When CsKNa$_4$Rb$_2$Te$_4$ in No. 107 is calculated with GGA-PBEsol, the elastic modulus C$_{33}$ is 25.22 GPa, the elastic modulus C$_{44}$ is 7.45 GPa, the Poisson's ratio ν$_H$ in the Hill approximation is 0.286, the longitudinal wave velocity of the polycrystalline aggregate is 2.819 km/s, the polycrystalline shear wave velocity is 1.542 km/s and the Debye characteristic temperature from elastic data is 154.2 K.
When LiNaTe in No. 131 is calculated with optB86b-vdW, the atomic volume is 28 Å^3/atom. When LiNaTe (Pnma) is measured, the volume is 25.07 Å³/atom (diffraction).
When black P in Cmce (-0.75% uniaxial strain along [100]) is calculated with r2SCAN+D3(BJ), the frequency of the lowest Γ-point optical mode (negative values denote imaginary frequencies) is 135.4 cm^-1.
We ran HSE06+D3 on H$_2$ILa in No. 164 (sheared by +5.4% between the [11$\bar{2}$0] and [0001] axes) and found that its frequency of the lowest Γ-point optical mode (negative values denote imaginary frequencies) is 31.45 cm^-1.
When MgS$_3$Zn$_2$ in No. 31 is calculated with HSE, the computed minimum vertical band gap is 3.622 eV.
When CoIr$_3$W$_2$ in No. 166 is calculated with HSE (remark: not the ground state), the atomic volume is 15 Å^3/atom.
We ran HSE on GeLi$_2$S$_4$Sr in No. 121 and found that its computed E$_g$ is 3.1 eV. When it is measured, the band gap is 3.75 eV (powder, optical absorption edge).
When Co$_3$RuZr$_2$ in No. 166 is calculated with HISS (remark: doubtful: the cells may be in different spin or electronic states, so their differences needn't come from the stated change), the D(E) averaged from about 0.2 eV below to about 0.2 eV above E$_F$ is 0.592 states/eV per atom.